tetragonal CuRu2Hf (P4/mmm, #123), at 12 GPa
functional: AM05
density of states within about 0.2 eV of the Fermi level: 1.097 states/eV per atom

triclinic C10H20MgO12 (P-1, #2), at 1.5 GPa
functional: HSE06+D3(BJ)
volume: 8.0 Å³ per atom
experimental value: C10H20MgO12 (P-1) at ambient pressure: volume = 8.84 Å³/atom (296 K, diffraction)

PbSe (Pm-3m), at 2 GPa
functional: r²SCAN
volume: 25.8 Å³ per atom
experimental value: PbSe (Fm-3m) at ambient pressure: volume = 28.45 Å³/atom (120 K, diffraction)

monoclinic C6H14S5 (C2, #5), at 3 GPa
functional: HSE06+BSE
binding energy of the lowest direct exciton: 1.425 eV
energy of the lowest bright exciton: 4.321 eV
refractive index at 589 nm with excitons: 1.975

monoclinic RbSeO2F (P21/m, #11)
functional: SevenNet-0 (machine-learned potential)
volume: 22.4 Å³ per atom

orthorhombic SnHgNa2S2Te2 (Fmm2, #42)
functional: GGA-PBEsol
volume: 31.9 Å³ per atom

Y3AlO6 (R3), at 12 GPa
functional: GGA-PBEsol
remark: without LO-TO splitting
top optical phonon: 718 cm⁻¹

AgAlHfSe4 (I-4)
functional: PET-OMAD-S (machine-learned potential)
bulk modulus: 27 GPa

trigonal Zn3Se2Te (P31m, #157)
functional: r²SCAN
energy of formation: -0.73 eV per atom

MgVGaO4 (Imma)
functional: HSE06
net moment: 0.29 μB per atom

FeCoC (P2/m), spins up-down-up-down
functional: LDA
net moment: 0.00 μB per atom

CoAu2PdIn (P3m1)
functional: MACE-MPA-0 (machine-learned potential)
bulk modulus: 99 GPa

hexagonal NbKSe2 (P63/mmc, #194)
functional: optB88-vdW
volume: 23.2 Å³ per atom
experimental value: volume = 22.34 Å³/atom (diffraction)

trigonal Ni2Fe7 (P-3m1, #164), +3.6% biaxial strain in the (0001) plane
functional: GGA-PBEsol
lattice constant a: 4.124 Å
lattice constant c: 7.145 Å
density: 8.020 g/cm³
mean distance to the nearest neighbour: 2.376 Å
shortest distance from Ni to its first shell of neighbours: 2.378 Å
longest distance from Ni to its first shell of neighbours: 2.514 Å

trigonal Nb2C (niobium subcarbide) (P-3m1, #164)
functional: TPSS
remark: doubtful
mean Fermi velocity: 2.792 10⁵ m/s

Hf2ZrSiO8 (P-42m)
functional: r²SCAN
energy of formation: -3.63 eV per atom

Pb2SnO4 (I4/mmm), at 3 GPa
functional: r²SCAN
computed smallest direct gap: 2.524 eV

orthorhombic NiBa4AsO8 (Cmmm, #65)
functional: SevenNet-0 (machine-learned potential)
shear modulus (Hill average): 31.64 GPa
Young's modulus (Hill average): 83.71 GPa
Poisson's ratio (Hill average): 0.323
longitudinal speed of sound in a polycrystal: 4.449 km/s
transverse speed of sound in a polycrystal: 2.277 km/s
elastic Debye temperature: 302.9 K

rhombohedral W2Ca6N6O (R-3, #148), at 9 GPa
functional: HSE06
computed band gap: 1.97 eV

hexagonal AuTa4C2As (P-6m2, #187)
functional: RPA@r2SCAN
energy of formation: -0.58 eV per atom

tetragonal Au3Mn2 (I4/mmm, #139), +1% biaxial strain in the (001) plane
functional: rSCAN
volume: 16.8 Å³ per atom

tetragonal CClP (I4mm, #107), at 1.5 GPa
functional: r2SCAN+D3(BJ)
remark: doubtful
hole mass (harmonic mean over directions): 0.989 m_e

tetragonal BiScCd (P4/nmm, #129)
functional: MACE-MPA-0 (machine-learned potential)
energy of formation: -0.34 eV per atom

monoclinic Tl2LaAcTe3Se (C2/m, #12), Cm order with 42% unlike pairs
functional: GGA-PBEsol
volume: 36.0 Å³ per atom